Calculated properties

1. YCuTl5 (space group P4/mmm), on the lattice of YCuIn5: HSE06 hybrid DFT minimum optical phonon frequency ω_min at the Γ point (imaginary modes negative) 48.59 1/cm
2. NbNiPt (space group C2/c), +3% biaxial strain in the (001) plane: HSEsol theoretical energy band gap 0.00 eV
3. ZrAgInAl (space group Pmmm), on the lattice of ZrZnInAl: r2SCAN meta-GGA λ 0.218, electron MFP at room temperature 14.62 nm
4. Bi2O2Se (space group I4/mmm), +1% biaxial strain in the (100) plane: r2SCAN meta-GGA V/N 18.9 A^3/atom [expt.: unstrained Bi2O2Se (I4/mmm): volume = 18.49 Å³/atom (diffraction)]
5. Ti3Cu2 (space group I4/mmm): GGA-PBEsol elastic stiffness constant C33 172.2 GPa, elastic stiffness constant C44 87.74 GPa, ħω_p (directional average) 4.018 eV, basal-plane Drude plasma energy ħω_p 4.461 eV, ρ0λ averaged over transport directions 9.134 10⁻¹⁶ Ω m², ab-plane ρ × λ 7.268 10⁻¹⁶ Ω m²
6. ordered Mg0.5Cd0.5Sc (space group Fm-3m): HSE06 hybrid DFT V/N 22.5 A^3/atom
7. GeBiSe3 (space group R-3): HSE12 theoretical energy band gap 1.10 eV
8. AgCo7 (space group P4/mmm): r2SCAN meta-GGA V/N 11.7 A^3/atom